Simulation summary

Formula & Space group & Case & Functional & Average volume per atom [A^3/atom] & lab value \\
\hline
tetragonal RbAgO (rubidium silver oxide) & I4/mmm & - & SevenNet-0 (machine-learned potential) & 25.9 & volume = 23.74 Å³/atom (diffraction) \\
monoclinic Hf$_{2}$ZrS$_{6}$ (hafnium zirconium sulfide) & C2/m & -4.5% biaxial strain in the (001) plane & PET-OMat-S+D3(BJ) (machine-learned potential) & 20.4 & - \\
Pd2SeTe & P-6m2 & +2% biaxial strain in the (0001) plane & DFT-PBE & 20.9 & - \\
tetragonal CaPbHfTiO$_{6}$ & P-42$_{1}$m & - & DFT-PBE & 12.8 & - \\
delta-WN & - & -3% biaxial strain in the (0001) plane & DFT (r2SCAN) & 9.8 & unstrained WN (P-6m2): volume = 10.23 Å³/atom (diffraction) \\
14H-SiC & - & +1.5% biaxial strain in the (10-10) plane & Vashishta (force field) & 10.5 & unstrained SiC (P3m1): volume = 10.35 Å³/atom (diffraction) \\
orthorhombic SiO$_{2}$ & Pccn & +3% biaxial strain in the (100) plane & non-SCC DFTB (tight binding) & 13.4 & unstrained SiO2 (P3221): volume = 12.57 Å³/atom (diffraction) \\
γ-InSe & R3m & - & PBE+D3(BJ) & 29.3 & - \\